Mg2BiN [R-3m]
functional: DFT-r2SCAN
lowest optical phonon at the zone centre (negative if imaginary): 44.60 cm⁻¹

ZnMgLi2N2 [R3m]
functional: optB88-vdW
hole mass (harmonic mean over directions): 0.444 m_e

L12 TiIr3 [Pm-3m], +1% biaxial strain in the (001) plane
functional: OFR2
volume: 14.3 Å³/atom
measured: unstrained TiIr3 (Pm-3m): volume 14.36 Å³/atom (diffraction)

Ag3ZnCa6Ba2 [I4mm]
functional: HISS
volume: 35.3 Å³/atom

W4TaTi [Cmmm]
functional: optB86b-vdW
density of states within about 0.2 eV of the Fermi level: 0.675 states/eV per atom

Cd2Zn2STe3 [Pmm2]
functional: DFT-PBEsol
hole mass (harmonic mean over directions): 0.168 m_e
shear modulus (Hill average): 18.95 GPa
Young's modulus (Hill average): 50.46 GPa
Poisson's ratio (Hill average): 0.332
longitudinal speed of sound in a polycrystal: 3.657 km/s

CuCaSi3 [I4mm]
functional: PET-MAD-S 1.6 (machine-learned potential)
formation energy: -0.25 eV/atom

B3AlN3As [Amm2], external pressure of 1.5 GPa
functional: OFR2
calculated band gap: 0.00 eV

PdZnCu2 [Fm-3m]
functional: rSCAN
remark: doubtful: it includes the strain energy of another functional's geometry
formation energy: -0.18 eV/atom

Al4InSbAs4 [Imm2], +1.5% biaxial strain parallel to (001)
functional: DFT-r2SCAN
remark: without LO-TO splitting
highest zone-center phonon: 363 cm-1

VGa3O7 [R3m], -1% biaxial strain parallel to (11-20)
functional: sX-LDA
calculated band gap: 4.98 eV

CuGdO2 [P63/mmc], external pressure of 3 GPa
functional: DFT-HSE06
largest spin moment on one atom: 6.930 μB

LAO [R-3]
functional: LAK
calculated band gap: 4.74 eV
measured: LaAlO3 (perovskite, R-3c): band gap 5.6 eV

In2ZnLaMg [I4mm]
functional: AM05
formation energy: -0.34 eV/atom

half-Heusler TiCoAs [F-43m], at 8 GPa
functional: SCAN
calculated band gap: 1.60 eV

BeMgSbH [P3m1]
functional: DFT-r2SCAN
density of states within about 0.2 eV of the Fermi level: 0.107 states/eV per atom